K8NaLi3As4 (Imm2); GW (G0W0 from r2SCAN); calculated smallest direct gap 1.094 eV
rocksalt CdS (Fm-3m), -4.5% (110) biaxial strain; DFT (r2SCAN); calculated smallest direct gap 2.158 eV [experiment: unstrained CdS (P63mc): band gap = 2.4 eV (295 K)]
Ba2SnI6 (R-3m); rev-vdW-DF2; calculated smallest direct gap 1.947 eV
C9H5N (P-1), +1.5% biaxial strain in the (010) plane; r2SCAN+rVV10 (remark: doubtful: the cell may not be fully relaxed); calculated smallest direct gap 3.167 eV
KTlBa2Br6 (R3); SCAN; calculated smallest direct gap 4.648 eV
Al2SnO5 (Pnnm); DFT (r2SCAN); calculated smallest direct gap 3.211 eV
HfS3 (Cmcm), (010) in-plane biaxial strain of +2%, no out-of-plane cell relaxation; HLE17; calculated smallest direct gap 1.595 eV [experiment: HfS3 (monoclinic ZrSe3-type, P21/m): smallest direct gap = 2.3 eV (nanostructure, UV-vis-NIR absorption)]
Cs2PbO2 (P-1); r2SCAN0; calculated smallest direct gap 3.591 eV
SrTiPb2O6 (P4mm); HSEsol; calculated smallest direct gap 2.638 eV
BaCaBiBr (R-3m); DFT (r2SCAN); calculated smallest direct gap 2.296 eV
NaSrPbNbO6 (F-43m); DD-PBE0; calculated smallest direct gap 3.722 eV
Cs4BeAs2 (R-3m); DFT (r2SCAN); calculated smallest direct gap 1.490 eV
MnGeO2 (Cmc2_1); hybrid DFT (HSE06); calculated smallest direct gap 2.880 eV; largest spin moment on one atom 4.473 μB
CdV2O6 (Amm2); hybrid DFT (HSE06); calculated smallest direct gap 3.422 eV
Sc3SbIn2F14 (Imm2); DFT (LDA); calculated smallest direct gap 3.829 eV
BeZn3TeS3 (Amm2); DFT (r2SCAN); calculated smallest direct gap 1.937 eV